First-principles data

GGA-PBEsol run on Zr5AlSn3 in P63/mcm, neutral Sn interstitial, 36-atom cell, from the pure elements finished: E_f = 3.7 eV
PET-OMat-S (machine-learned potential) run on LaRh2GaGe in I4mm, neutral La vacancy, 25-atom cell, from the pure elements finished: E_f = 3.6 eV
HSE run on beta-zinc diphosphide in P2₁/c, No. 14, gold dopant on a phosphorus site (Au_P) (site 4 of 4), site fraction 1/16 finished: calculated max. energy gap near EF = 0.543 eV, calculated highest occupied to lowest unoccupied eigenvalue gap = 0.543 eV [measured: undoped ZnP2 (P21/c): band gap = 1.6 eV (a direct gap, at an unstated temperature, from exciton absorption spectra)]
r²SCAN+D3(BJ)-ATM run on Pt2AuGa2 in P4/mbm, (100) surface, 14.8 Å film finished: mean density of states in a window of roughly ±0.2 eV centred on EF = 0.246 states/eV per atom
r²SCAN+SOC run on LuIr3B2 in P6/mmm finished: mean density of states in a window of roughly ±0.4 eV centred on EF = 0.309 states/eV per atom
r²SCAN+D3(BJ) run on (100) Al₂GaMg₂ surface in P2/m, No. 10, 13.0 Å slab finished: calculated Eg = 0.0 eV
vdW-DF2 run on CrTiWN3 in P3m1, neutral O interstitial, 24-atom cell, from the pure elements (remark: doubtful: it includes the strain energy of another functional's geometry) finished: E_f = 4.1 eV
MACE-MPA-0 (machine-learned potential) run on cubic spinel CuO₄Rh₂, neutral rhodium-site vacancy (V_Rh), 28-atom supercell, referenced to the pure elements finished: E_f = 1.3 eV
GGA-PBEsol run on CaLaAgSe3 in P21/m finished: Voigt–Reuss–Hill shear modulus = 20.09 GPa, Hill-averaged Young's modulus = 52.94 GPa, Poisson's ratio νH in the Hill approximation = 0.318, polycrystalline longitudinal sound velocity = 3.669 km s⁻¹, polycrystalline shear wave velocity = 1.897 km s⁻¹
r²SCAN run on As₂Ge₂Mg₂PSb in C2, No. 5 finished: bulk modulus B = 58 GPa
HSE run on AsHf₄P₂Sb in P6̄m2, No. 187 (remark: doubtful: it includes the strain energy of another functional's geometry) finished: formation energy = -1.2 eV/atom
HSE run on (110) AlCu₄ surface in I4/m, No. 87, 12.2 Å slab (remark: doubtful: it includes the strain energy of another functional's geometry) finished: surface energy γ = 1.7 J m-2
GGA-PBEsol run on SrPd2Sb in Pmmn finished: mean density of states in a window of roughly ±0.4 eV centred on EF = 0.461 states/eV per atom
HSE run on (112̄0) As₂Cs₄Zn surface in R3̄m, No. 166, 9.2 Å slab finished: avg. NN distance rNN = 3.032 Å, film thickness t from the outermost nuclear positions = 6.511 Å, minimum nearest-neighbour distance = 2.310 Å
GGA-PBEsol run on CoFeNiPd in P4mm, No. 99, neutral nickel-site vacancy (V_Ni), supercell of 32 atoms finished: mean density of states in a window of roughly ±0.4 eV centred on EF = 1.044 states/eV per atom, spin polarization ratio near the Fermi energy = -65.92 %, total spin moment ms of the cell = 44.11 μ_B, maximum local spin moment = 2.820 μ_B
HSE run on Cu₂S₂Se₂SiZn in C2, No. 5, arsenic dopant on a sulfur site (As_S), site fraction 1/8 finished: calculated max. energy gap near EF = 1.319 eV, calculated highest occupied to lowest unoccupied eigenvalue gap = 0.000 eV